Calculated properties

BaSbAs (P3m1) by GGA-PBEsol → incompressibility 43 GPa
monoclinic Sc5Ga3 (C2/m), Hf replacing Sc (HfSc) (site 3 of 4), 1-in-20 replacement by HSE → ΔE_sub 0.3 eV
Cs4IrRhBr10 (I4/mmm) by PET-OMat-S (machine-learned potential) (remark: doubtful: the cell and its end members may not have kept one structure) → mixing enthalpy with respect to P4/mmm Cs2RhBr5 and P4/mmm Cs2IrBr5 -1.465 meV/atom
monoclinic Sn3Se4 (C2/m), (110) surface, 7.6 Å thick layer by GGA-PBEsol → EA 4.7 eV
tetragonal LiCu2TaS4 (P-42m) by r²SCAN → polycrystalline shear modulus in the Voigt-Reuss-Hill approximation 15.04 GPa, Hill Young's modulus E_H 37.68 GPa, c11 85.45 GPa, c12 12.25 GPa, c13 3.91 GPa, c33 37.84 GPa
monoclinic MgLa2Y (C2/m) by HSE → N(E) within ~0.4 eV of E_F 0.994 states/eV per atom
fluorite-type PtAl2 (Fm-3m), Zn substituting for Pt, 12.5% Zn by r²SCAN → N(E) within ~0.4 eV of E_F 0.354 states/eV per atom
Rb2TeBr6 (I4/m), (101) surface, 18.6 Å film by HSEsol → calculated electronic band gap 2.9 eV [measured: bulk Rb2TeBr6 (Fm-3m): optical gap 2.07 eV (powder, UV-visible absorption edge)]
ZrTa2 (Fd-3m), neutral Zr-on-Ta antisite, 24-atom cell, Zr-rich by r²SCAN-L (remark: doubtful: it includes the strain energy of another functional's geometry) → ΔE_f 0.7 eV
hexagonal LaPdP (P6_3/mmc), (11-20) surface, 6.3 Å thick layer by r²SCAN+SOC (remark: doubtful: it includes the strain energy of another functional's geometry) → surface energy 1.3 J/m²
orthorhombic ordered Si1.5Ge0.5C (Pmn2_1), (100) surface, 9.3 Å thick layer by PET-MAD-S 1.6 (machine-learned potential) → surface energy 1.5 J/m²
Rh3Al4 (R-3m), (10-11) surface, 10.7 Å film by r²SCAN+D3(BJ)-ATM → surface energy 2.2 J/m²
tetragonal Nb2Rh9Zn (P4/mmm) by GGA-PBEsol → incompressibility 263 GPa
monoclinic ordered Ba2CdAs0.5P1.5 (Cm) by GGA-PBEsol → E_form -0.9 eV per atom
In4Ga3AlSe8 (P-42m), neutral Ga vacancy (site 3 of 3), 32-atom cell, from the pure elements by PET-MAD-S 1.6 (machine-learned potential) → ΔE_f 2.7 eV
triclinic VGa2Al8 (P-1), (001) surface, 13.9 Å thick layer by HSE → N(E) within ~0.2 eV of E_F 0.423 states/eV per atom
rhombohedral Sc2BiSe (R-3m) by PET-MAD-S 1.6 (machine-learned potential) → atomic volume 23 Å^3/atom
tetragonal LaYAl2 (P4/mmm), Pb replacing Al (PbAl), 1-in-16 replacement by r²SCAN → ΔE_sub -0.2 eV
tetragonal ScNb2Si2 (P4/mbm) by r²SCAN → N(E) within ~0.2 eV of E_F 0.417 states/eV per atom
zinc-blende HgSe (F-43m), Au substituting for Hg, 1 in 16 by r²SCAN → cell length a 6.160 Å, average of the 4 shortest interatomic distances from the doping site 2.570 Å, lattice volume change on a per-atom basis -1.118 %
tetragonal TiNi4Al5 (P4/mmm), (110) surface, 6.0 Å thick layer by HSE12s → work function φ 4.6 eV
monoclinic LaScTl2Se4 (P2/m), neutral La antisite on the Tl site (LaTl) (site 1 of 2), 32 atoms per supercell by LDA → largest atomic spin magnetic moment 0.000 μ_B
monoclinic ordered GaTe0.5Se0.5 (C2/m), two-dimensional crystal, 2-layer stack by HSE12 → CBM effective mass 0.24 m0
rhombohedral Ti3Si5C8 (R3m) by HSE → cell length a 3.147 Å, lattice parameter c 63.00 Å